First-principles data

| Formula | Space group | Case | Theory | Remark | Result | experiment |
|---|---|---|---|---|---|---|
| CuAgSc$_2$S$_3$Te | Cm, #8 | at the lattice parameters of CuAgAl$_2$S$_3$Te | rMS-RPBEl | - | CBM effective mass 0.67 m0 | - |
| H$_4$GeNBr$_3$ | R3, #146 | at the lattice parameters of H$_4$GeNCl$_3$ | HSE06+D3 | doubtful: two programs disagree under rev-vdW-DF2 | calculated minimum direct band gap 2.248 eV | - |
| UCuP$_2$ | I4/mmm, #139 | +4.5% equibiaxial strain in (001) | PBEsol+SOC | doubtful | total magnetic moment per atom 0.17 μB per atom | unstrained UCuP2 (I4/mmm): saturation moment per atom = 0.245 μB (single crystal, magnetisation) |
| Kr | Fm$\bar{3}$m, #225 | - | HSE06+D3 | - | atomic volume 54.8 A^3/atom | - |
| SmCoGe | P4/nmm, #129 | - | PBEsol | - | density ρ 8.468 g cm⁻³; ⟨d$_{NN}$⟩ 2.572 Å; a-axis lattice constant 3.974 Å; length of lattice vector c 7.000 Å; average Ge-site bond length (4 nearest neighbors) 2.358 Å | - |
| C$_{22}$H$_2$F$_{10}$O$_2$Se$_3$ | P$\bar{1}$, #2 | - | HISS | - | calculated minimum direct band gap 2.475 eV | - |
| CrPt$_2$In | P4/mmm, #123 | - | LDA | doubtful: it includes the strain energy of another functional's geometry | formation energy per atom -0.15 eV atom⁻¹ | - |
| RbCuF6 | R-3 | on the lattice of RbAuF6 | PBEsol | doubtful: two programs disagree under PBEsol | CBM effective mass 5.15 m0 | - |